Calculated properties

Task: estimate the VASP (PBEsol) result for synthetic diamond (C) grown at 1700 °C and containing boron impurities at 10^20.4 per cm³.
Answer: log10 of the free hole concentration p in cm⁻³ 20.40 and supersaturation Δμ 0.0636 eV

Task: estimate the DFT-r2SCAN result for a (112) slab of Ag5CuPd2 (P4/mmm, #123) (remark: on (112), nearest to Pd).
Answer: Ea(H2* dissociation, r2SCAN) 0.28 eV, DFT-r2SCAN transition-state energy for bond cleavage in H2 -0.04 eV and r2SCAN dissociative adsorption energy of H2 (adjacent fragments) -0.34 eV

Task: estimate the DFT-r2SCAN result for the (0001) surface of Ra2Ba2Pd11Cd2 (R-3m).
Answer: surface energy γ 0.25 J m⁻²

Task: estimate the DFT-r2SCAN result for a (001) slab of NiLa4N (Cmc21, #36).
Answer: surface energy γ 0.66 J m⁻²

Task: estimate the DFT-r2SCAN result for tantalum diphosphide (C2/m, #12).
Answer: formation energy per atom -0.75 eV per atom

In experiments on UO2Cl2 (Pnma), the density is 5.43 g/cm³.
Q: What does DFT-r2SCAN give for UO2Cl2 (Pnma)?
A: The ρ is 5.25 g/cc, the E_compound − E_competing phases is -80 meV/atom and the energy of cohesion is 5.37 eV per atom.

Q: What does DFT-r2SCAN give for a (111) slab of Ga3Hf2 (Fdd2, #43)?
A: The surface energy γ is 1.80 J m⁻².

Task: estimate the DFT-r2SCAN result for PtY2O2 (P-3m1, #164).
Answer: computed minimum vertical gap between the valence and conduction bands 0.92 eV

Task: estimate the r2SCAN+rVV10 result for a (112) slab of In2La (Imma, #74).
Answer: work function 3.69 eV

Q: What does DFT-r2SCAN give for indium(I) bromide (Fm-3m, #225)?
A: The net spin moment is 0.00 μB/atom.

Task: estimate the r2SCAN+rVV10 result for WMo3Se8 (P63/mmc).
Answer: net spin moment 0.00 μB/atom

Task: estimate the effective-mass theory with HSE06 parameters and dopant level result for GaAs at strain ε = +0.3% (Ge content 1×10¹³ cm⁻³).
Answer: BE 29.2 meV and rms radius r_rms 3.41 nm

Task: estimate the r2SCAN+rVV10 result for NiZnF6 (P21/c, #14).
Answer: formation energy per atom -2.08 eV per atom

In the lab, Sr3Ga3TaSi2O14 (P321) shows a volume of 13.15 Å³/atom (diffraction).
Q: What does DFT-r2SCAN give for langasite-type STGS?
A: The atomic volume is 13.2 Å³ per atom.

Experimentally, ZnSe (F-43m) has a formation enthalpy of -163 kJ/mol (298 K).
Task: estimate the r2SCAN+rVV10 result for wurtzite zinc selenide.
Answer: formation energy per atom -0.82 eV per atom

Q: What does DFT-r2SCAN give for the (111) surface of RhPtGe (Pnma)?
A: The surface energy γ is 1.77 J m⁻².

Q: What does DD-r2SCANH with spin-orbit coupling give for AlPbF5 (C2/c, #15)?
A: The smallest vertical gap relative to the band gap Eg, both from DD-r2SCANH is 0.05 eV.

Task: estimate the r2SCAN+rVV10 result for Sn2SiO4 (C2/c, #15).
Answer: ρ 4.25 g/cc and energy of cohesion 5.38 eV per atom

Task: estimate the DFT-r2SCAN result for AgCu2Pd2Y (Imm2, #44).
Answer: net spin moment 0.00 μB/atom

Task: estimate the DFT-r2SCAN result for Ba3LiP (P-6m2, #187).
Answer: ρ 3.49 g/cc and energy of cohesion 2.81 eV per atom

Task: estimate the DFT-r2SCAN result for Ni7Sb2 (C2/m).
Answer: atomic volume 12.3 Å³ per atom

Task: estimate the DFT-PBE result for Au4Ca3 (Immm, #71).
Answer: net spin moment 0.00 μB/atom

Q: What does r2SCAN+rVV10 give for a (010) slab of copper aluminum disulfide (Pmc21, #26) (against: water)?
A: The ionization potential (semilocal DFT) is 5.15 eV and the semi-local DFT electron affinity (EA) is 2.87 eV.

Q: What does r2SCAN+rVV10 give for PdRb2I4 (P4/mmm, #123)?
A: The atomic volume is 44.0 Å³ per atom.

Task: estimate the DFT-r2SCAN result for ZrIr4Pt2Al3 (P4/mmm).
Answer: ρ 15.25 g/cc, E_compound − E_competing phases 17 meV/atom, energy of cohesion 6.64 eV per atom and D(EF) 0.30 per eV per atom

Task: estimate the DFT-r2SCAN result for Cu3Mg5Sb5 (Imm2, #44).
Answer: net spin moment 0.00 μB/atom

Task: estimate the DFT (LDA) result for AlScTeO6 (P312, #149).
Answer: ρ 5.19 g/cc

Q: What does r2SCAN+rVV10 give for LuSbO4 (I-4m2)?
A: The net spin moment is 0.00 μB/atom.

Task: estimate the DFT-r2SCAN result for a (101) slab of SnAl5Zr2 (P4/mmm, #123).
Answer: surface energy γ 1.45 J m⁻²

Task: estimate the DFT-r2SCAN result for TlPd6Sr2 (C2/m, #12).
Answer: atomic volume 20.5 Å³ per atom

Task: estimate the r2SCAN, against HSE06's band edges result for Li on Mg's site in Mg15Os6As2H36 (Imm2).
Answer: depth of the impurity acceptor level above the top of the valence band 0.92 eV and depth of the defect's deepest level from the nearer band edge 0.92 eV

Task: estimate the PBEsol against the same mixture result for GaHf11N12 (P-6m2) (compare: mixture).
Answer: PBEsol energy relative to the mixture of competing phases 54 meV/atom